Simulation summary

Task: estimate the revPBE0 result for a neutral Cd-on-Sn antisite (site 1 of 2) in CdSnO2 in Pmm2 (24-atom cell).
Answer: theoretical largest spacing between adjacent energy levels near the Fermi level 1.472 eV

Q: What does evGW@r²SCAN give for Na2ScCrSe4 in P2/m?
A: The theoretical largest spacing between adjacent energy levels near the Fermi level is 2.500 eV and the theoretical energy gap between occupied and unoccupied states is 2.500 eV.

Task: estimate the r²SCAN result for a Si_Ge center in Ca2GeS4 in Ama2 (1-in-4 replacement).
Answer: theoretical largest spacing between adjacent energy levels near the Fermi level 2.979 eV and theoretical energy gap between occupied and unoccupied states 2.979 eV

Q: What does r²SCAN give for a Bi_Si center in β-lutetium disilicate (1-in-8 replacement)?
A: The theoretical largest spacing between adjacent energy levels near the Fermi level is 3.157 eV and the theoretical energy gap between occupied and unoccupied states is 0.998 eV.
Experiment gives undoped Lu2Si2O7 (C2/m) an optical gap of 7.15 eV (10 K, exciton peak in synchrotron VUV luminescence excitation).

Q: What does HSE06 give for Na substituting for Ta in B-Ta2O5 in C2/c (1 in 8)?
A: The theoretical largest spacing between adjacent energy levels near the Fermi level is 2.269 eV, the theoretical energy gap between occupied and unoccupied states is 2.269 eV, the net magnetic moment of the simulation cell (spin only) is 4 μB and the largest atomic spin magnetic moment is 1.325 μB.
When undoped Ta2O5 (phase not stated) is measured, the band gap is 3.9 eV.

Q: What does DD-r²SCANH+SOC give for Ga2Al3P4Sb in Imm2?
A: The theoretical largest spacing between adjacent energy levels near the Fermi level is 1.468 eV and the theoretical energy gap between occupied and unoccupied states is 1.468 eV.

Q: What does HSE06 give for Ge11Si in Pm?
A: The theoretical largest spacing between adjacent energy levels near the Fermi level is 0.772 eV and the theoretical energy gap between occupied and unoccupied states is 0.772 eV.

Task: estimate the HSE06 result for a V_Sr^0 center in Sr2ZrSnO6 in C2/m (30-atom supercell).
Answer: theoretical largest spacing between adjacent energy levels near the Fermi level 5.284 eV, theoretical energy gap between occupied and unoccupied states 0.000 eV, net magnetic moment of the simulation cell (spin only) 2 μB and largest atomic spin magnetic moment 0.342 μB

Q: What does HSE06 give for Cl substituting for Se in Cd4SSeTe2 in I-42m (1 in 4)?
A: The theoretical largest spacing between adjacent energy levels near the Fermi level is 1.258 eV and the theoretical energy gap between occupied and unoccupied states is 0.000 eV.

Task: estimate the rev-vdW-DF2 result for Rb2TeO2F4 in I4/m.
Answer: theoretical largest spacing between adjacent energy levels near the Fermi level 3.284 eV and theoretical energy gap between occupied and unoccupied states 3.284 eV

Task: estimate the HSE06 result for a V_Br^0 center in KNaTeBr6 in P312 (27-atom supercell) (remark: doubtful).
Answer: theoretical largest spacing between adjacent energy levels near the Fermi level 1.581 eV

Q: What does HISS+SOC give for Hf5Se7Te3 in Cm?
A: The theoretical largest spacing between adjacent energy levels near the Fermi level is 0.339 eV and the theoretical energy gap between occupied and unoccupied states is 0.339 eV.

Q: What does SCAN+rVV10 give for K substituting for Cs in Cs2PdHgCl6 in I4/mmm (1 in 6)?
A: The theoretical largest spacing between adjacent energy levels near the Fermi level is 1.262 eV and the theoretical energy gap between occupied and unoccupied states is 1.262 eV.

Q: What does r²SCAN give for a Ge_Zn center (site 2 of 3) in 6H-zinc monosulfide in P6_3mc (1-in-18 replacement)?
A: The theoretical largest spacing between adjacent energy levels near the Fermi level is 1.651 eV and the theoretical energy gap between occupied and unoccupied states is 1.651 eV.
In experiments on undoped ZnS (6H, P63mc), the band gap is 3.84 eV.

Q: What does rev-vdW-DF2 give for AuAgC4N4 in P2/c?
A: The theoretical largest spacing between adjacent energy levels near the Fermi level is 2.672 eV and the theoretical energy gap between occupied and unoccupied states is 2.672 eV.

Q: What does SOGGA give for a Zn_Li center in Li2TlBiCl6 in R-3 (1-in-6 replacement)?
A: The theoretical largest spacing between adjacent energy levels near the Fermi level is 2.215 eV and the theoretical energy gap between occupied and unoccupied states is 0.650 eV.

Q: What does LC-ωPBE give for a V_Al^0 center (site 7 of 7) in Al7P6As in R3m (56-atom supercell) (remark: doubtful: the moment doesn't fit the electron count, so bands are partly filled on this k-mesh)?
A: The theoretical largest spacing between adjacent energy levels near the Fermi level is 0.726 eV, the theoretical energy gap between occupied and unoccupied states is 0.000 eV, the net magnetic moment of the simulation cell (spin only) is 1.5 μB and the largest atomic spin magnetic moment is 0.366 μB.

Q: What does WC give for SrPt4P6 in C2/c?
A: The theoretical largest spacing between adjacent energy levels near the Fermi level is 0.331 eV and the theoretical energy gap between occupied and unoccupied states is 0.331 eV.

Task: estimate the HSEsol result for alpha-strontium metasilicate.
Answer: theoretical largest spacing between adjacent energy levels near the Fermi level 6.295 eV and theoretical energy gap between occupied and unoccupied states 6.295 eV

Q: What does HSE06 give for MgZn4O5 in R3m?
A: The theoretical largest spacing between adjacent energy levels near the Fermi level is 2.687 eV and the theoretical energy gap between occupied and unoccupied states is 2.687 eV.
In experiments on Zn0.8Mg0.2O (alloy, wurtzite, P63mc), the optical gap is 3.75 eV (film, 300 K, nominal composition, Mg fraction 0.1725 by EDX, Tauc plot of absorption).

Q: What does SOGGA11-X give for a Se_i^0 center in MgZn5S5Se in R3m (48-atom supercell)?
A: The theoretical largest spacing between adjacent energy levels near the Fermi level is 4.388 eV and the theoretical energy gap between occupied and unoccupied states is 4.388 eV.

Q: What does LDA give for CsBaIrH6 in F-43m?
A: The theoretical largest spacing between adjacent energy levels near the Fermi level is 2.670 eV and the theoretical energy gap between occupied and unoccupied states is 2.670 eV.

Task: estimate the DD-r²SCANH result for a V_Ga^0 center (site 3 of 5) in Ga7AlP8 in Pm (32-atom supercell).
Answer: theoretical largest spacing between adjacent energy levels near the Fermi level 1.285 eV, net magnetic moment of the simulation cell (spin only) 3 μB and largest atomic spin magnetic moment 0.313 μB

Task: estimate the HSE06 result for a neutral Ba-on-Ca antisite in BaCaZnTe3 in Cmcm (36-atom cell).
Answer: theoretical largest spacing between adjacent energy levels near the Fermi level 2.054 eV and theoretical energy gap between occupied and unoccupied states 2.054 eV

Q: What does HISS give for LaScB2O6 in R-3?
A: The theoretical largest spacing between adjacent energy levels near the Fermi level is 7.619 eV and the theoretical energy gap between occupied and unoccupied states is 7.619 eV.

Task: estimate the HSE06 result for a Rh_In center in TlSe-type InGaTe2 (1-in-8 replacement) (remark: doubtful: the cell isn't fully relaxed).
Answer: theoretical largest spacing between adjacent energy levels near the Fermi level 0.578 eV, theoretical energy gap between occupied and unoccupied states 0.578 eV, net magnetic moment of the simulation cell (spin only) 2 μB and largest atomic spin magnetic moment 1.801 μB

Task: estimate the r²SCAN result for a Cd_In center (site 3 of 4) in In2AlP3 in P3m1 (1-in-16 replacement) (remark: doubtful: the moment doesn't fit the electron count, so bands are partly filled on this k-mesh).
Answer: theoretical largest spacing between adjacent energy levels near the Fermi level 1.451 eV and theoretical energy gap between occupied and unoccupied states 0.000 eV

Q: What does r²SCAN give for Pb2Cd5Te7 in P1?
A: The theoretical largest spacing between adjacent energy levels near the Fermi level is 1.264 eV and the theoretical energy gap between occupied and unoccupied states is 1.264 eV.

Task: estimate the HSE06 result for a C_O center (6-fold site) in barium zirconium oxide in I4/mcm (doped with 16.7% carbon).
Answer: theoretical largest spacing between adjacent energy levels near the Fermi level 0.512 eV, theoretical energy gap between occupied and unoccupied states 0.512 eV, net magnetic moment of the simulation cell (spin only) 2 μB and largest atomic spin magnetic moment 0.731 μB
As measured, undoped BaZrO3 (cubic perovskite, Pm-3m) has a band gap of 5.3 eV.

Q: What does PBEsol0 give for a Sr_Mg center in ilmenite magnesium titanium trioxide (1-in-14 replacement)?
A: The theoretical largest spacing between adjacent energy levels near the Fermi level is 6.062 eV and the theoretical energy gap between occupied and unoccupied states is 6.062 eV.
Measurements on undoped MgTiO3 (R-3) find a band gap of 3.7 eV (298 K).

Task: estimate the sX-LDA result for a V_O^0 center (next to 2 Hf and 1 Sn) in SrSnHf2O6 in R3 (30-atom supercell) (remark: doubtful).
Answer: theoretical largest spacing between adjacent energy levels near the Fermi level 1.826 eV

Q: What does HSE06 give for a Sn_Ga center in Ga2S2Se in I4_1md (1-in-12 replacement)?
A: The theoretical largest spacing between adjacent energy levels near the Fermi level is 1.210 eV, the theoretical energy gap between occupied and unoccupied states is 0.928 eV, the net magnetic moment of the simulation cell (spin only) is 1 μB and the largest atomic spin magnetic moment is 0.227 μB.